1. ordered SnGe0.5Si1.5N4 (space group Pm): PBE+D3 calculated band gap 1.91 eV
2. ordered CuGa0.5Al0.5O2 (space group P-3m1), +1% uniaxial strain parallel to [11-20]: PBE calculated band gap 1.36 eV; vs experimental value: unstrained CuGa0.5Al0.5O2 (alloy, R-3m): band gap = 2.84 eV (optical absorption)
3. RuFe (space group Pm-3m), biaxial ε_∥ = +2%, (001) plane: PBE calculated band gap 0.00 eV
4. SnCaO2 (space group R3m): HSE06@PBE calculated band gap 2.56 eV
5. Co9MoTa2 (space group R3m), biaxial ε_∥ = -1.6%, (0001) plane: PBE calculated band gap 0.00 eV
6. SnO (tin monoxide) (space group Cmc21), at a pressure of 2 GPa: LDA calculated band gap 0.96 eV; vs experimental value: SnO (P4/nmm) at ambient pressure: band gap = 0.7 eV
7. ordered Hf0.5Ti0.5 (space group C2): PW91 calculated band gap 0.00 eV
8. AlKSTe (space group Pmm2), at a pressure of 3 GPa: PBEsol calculated band gap 0.00 eV
9. Y5Si3C (space group P63/mcm), +3.6% uniaxial strain parallel to [1-100]: r²SCAN calculated band gap 0.00 eV
10. ordered PbZr0.5Ti0.5O3 (space group Pmm2), initial symmetry Pmm2: PBE calculated band gap 2.30 eV
11. AlFeF5 (space group Immm), +2.25% [010] uniaxial strain, lateral dimensions fixed: vdW-DF2 calculated band gap 0.69 eV
12. RhLiO2 (space group R-3m), constrained to the LiCoO2 lattice: HSE03 calculated band gap 3.17 eV
13. ordered InSe0.75S0.25 (space group P3m1), -0.5% uniaxial strain parallel to [1-100]: LDA calculated band gap 0.20 eV
14. B6PSb5 (space group P3m1): HSE06@PBE calculated band gap 1.06 eV
15. ZnCdMgO3 (space group Imm2): r²SCAN+rVV10 calculated band gap 1.11 eV
16. rutile-type nickel fluoride: revPBE calculated band gap 1.43 eV; vs experimental value: band gap = 9.0 eV
17. TaSnSe4, sheet, +3% uniaxial strain along a shortest lattice vector, other dimensions held: PBEsol calculated band gap 0.00 eV
18. zinc-blende aluminum phosphide: GW (G0W0 from PBE) calculated band gap 2.28 eV; vs experimental value: band gap = 2.45 eV (300 K)
19. AuAgS (space group Fddd), biaxial ε_∥ = -1.2%, (001) plane: PBE (remark: doubtful: the k-points may have missed a band edge, or a crossing of bands) calculated band gap 0.31 eV
20. InNaBr4 (space group P3m1), -1.5% [11-20] uniaxial strain, lateral dimensions fixed: HSE06@PBE calculated band gap 0.89 eV
21. Al3Co4Si (space group R3), biaxial ε_∥ = +0.8%, (0001) plane: PBE calculated band gap 0.00 eV
22. BiScO3 (bismuth scandate) (space group P3m1), constrained to the LuScO3 lattice: PBEsol calculated band gap 1.48 eV
23. Co8Ge5Si3 (space group R3), +6.75% shear strain between [0001] and [1-100]: SCAN calculated band gap 0.00 eV
24. cubic CsPbBr3 (space group Pm-3m): GW (G0W0 from LDA) calculated band gap 2.53 eV